GFN1-xTB (tight binding) gives In4AlP5 (space group R3m) (remark: without LO-TO splitting) a highest zone-center phonon frequency of 371 cm-1.

DFT-PBEsol gives Al4SbPAs2 (space group Pm) (+0.75% uniaxial strain along [001]) (remark: without LO-TO splitting) a highest zone-center phonon frequency of 399 cm-1.

GFN1-xTB (tight binding) predicts that In7PAs5Sb (space group R3m) (remark: without LO-TO splitting) has a highest zone-center phonon frequency of 333 cm-1.

DFT-PBEsol predicts that aluminum orthophosphate (AlPO4) (space group I-4) (remark: without LO-TO splitting) has a highest zone-center phonon frequency of 1090 cm-1.

PET-OMat-S (machine-learned potential) gives SnGeN2 (space group R3m) (remark: without LO-TO splitting) a highest zone-center phonon frequency of 776 cm-1.

DFT-PBE gives rubidium tantalate (RbTaO3) (space group Amm2) (remark: without LO-TO splitting) a highest zone-center phonon frequency of 538 cm-1.

DFT-PBEsol predicts that B1 scandium(III) nitride (-3% biaxial strain in the (001) plane) (remark: without LO-TO splitting) has a highest zone-center phonon frequency of 403 cm-1. As measured, ScN (Fm-3m) has a highest zone-centre phonon of 340.7 cm⁻¹ (film, spectroscopic ellipsometry).

DFT-PBEsol predicts that CaCd2As2 (space group P-3m1) (remark: without LO-TO splitting) has a highest zone-center phonon frequency of 186 cm-1.